Calculated properties

Compound, Space group, Case, Method, Remark, Average volume per atom [Å³ per atom], measured
W₂ZnCdO₈, P2, under uniaxial strain of +1.2% in the [100] direction, PBE, -, 12.4, -
SnSiGe2, R3m, +0.8% biaxial strain in the (0001) plane, LDA, -, 24.5, -
SnO₂, P4₂/nmc, -, LDA, -, 11.3, SnO2 (P42/mnm): volume 11.92 Å³/atom (diffraction)
ordered Zr₀.₅Ti₀.₅O₂, Cm, under biaxial strain of -2.4% in the (010) plane, rigid-ion Morse (force field), -, 13.2, -
sapphire (Al₂O₃), -, at p = 10 GPa, rigid-ion Morse (force field), -, 8.1, Al2O3 (R-3c) at ambient pressure: volume 8.49 Å³/atom (diffraction)
Fe₂O₃, R3̄c, under biaxial strain of +1.6% in the (0001) plane, PBEsol, "doubtful: the run may have ended in a false, metastable or unconverged electronic or spin state", 8.7, unstrained Fe2O3 (R-3c): volume 10.06 Å³/atom (diffraction)
SnAl₂O₅, P1̄, under biaxial strain of -1.6% in the (001) plane, PBE, -, 10.8, -
ordered InP₀.₅As₀.₅, Pm, -, PBE, -, 27.8, -
SnSi₂CGe₂, Cm, -, PBE, -, 19.3, -
Ca₄BaSi₃, P4/mmm, -, PBE, -, 30.2, -
MgZn3O4, Pmm2, -1% biaxial strain in the (001) plane, PET-OMat-S (machine-learned potential), -, 12.3, -
CuLiClBr, P3m1, -, PBEsol, -, 20.9, -
GaCa₃, Fm3̄m, -, MACE-MPA-0 (machine-learned potential), -, 30.3, -
TaYO₄, P4̄m2, at p = 12 GPa, PET-OMAD-S (machine-learned potential), -, 10.6, TaYO4 (P2/c) at ambient pressure: volume 12.22 Å³/atom (diffraction)
Pb5SeTe4, I4/mmm, -, MACE-MPA-0 (machine-learned potential), -, 34.4, -
VCu₃Se₂S₂, Cmm2, under biaxial strain of -2.4% in the (010) plane, PET-OMAD-S+D3(BJ) (machine-learned potential), -, 18.1, -